| Compound | Symmetry | System | experimental value | Method | Remark | Result |
|---|---|---|---|---|---|---|
| CaMn2O4 marokite | - | - | - | DFT-PBE | - | longitudinal sound velocity 6.04 km s⁻¹; transverse sound velocity vt 3.63 km s⁻¹; Debye temperature 524 K |
| rock-salt RbF | Fm-3m | - | refractive index 1.396 (cubic, at 589 nm) | r²SCANh | of the electrons alone, at long wavelengths | refractive index 1.42; birefringence 0.000 |
| terbium tetraboride | P4/mbm | - | bulk modulus 176.1 GPa (powder, 295 K, diamond-cell XRD to 10 GPa) | r²SCAN+D4 | - | B0 189 GPa |
| Hf3Si2 | P4/mbm | - | - | MS2 | - | atomic volume 18 Å^3/atom |
| alpha-CsCl | Pm-3m | on the r2SCAN+rVV10 structure | refractive index 1.62 (single crystal, long-wavelength electronic limit n_inf, extrapolated) | r²SCAN+rVV10 with independent particles and HSE06's gap, at 589 nm | - | refractive index 1.71; birefringence 0.000 |
| chalcopyrite CuGaTe2 | I-42d | - | formation enthalpy -168.2 kJ/mol | BLYP | - | ΔHf -0.3 eV/atom |
| C14 Laves phase NbFe2 | P63/mmc | - | - | r²SCANh | - | total magnetic moment per atom 1.6 μB per atom |
| LaAgSb2 | P4/nmm | - | a = 4.391, c = 10.848 Å (tetragonal ZrCuSi2-type, powder XRD) | HSE06+D3 | - | length of lattice vector a 4.313 Å; c 10.670 Å |
| schreibersite (triiron phosphide) | - | - | bulk modulus 159 GPa (tetragonal schreibersite, powder, 300 K, synchrotron X-ray diffraction in diamond anvil cell) | PBE+D3 | - | B0 208 GPa |
| Na2In2GeSe6 | Cc | geometry optimized at the r²SCAN+rVV10 level | band gap 2.47 eV (monoclinic) | G₀W₀@r²SCAN | - | calculated smallest valence-to-conduction band separation at the same k-point 3.00 eV |
| K2Sn2S5 | C2/c | geometry optimized at the r²SCAN+rVV10 level | - | G₀W₀@r²SCAN | - | calculated smallest valence-to-conduction band separation at the same k-point 3.04 eV |
| TiCl4 | P21/c | - | volume 29.62 Å³/atom (150 K, diffraction) | MS2 | - | atomic volume 35 Å^3/atom |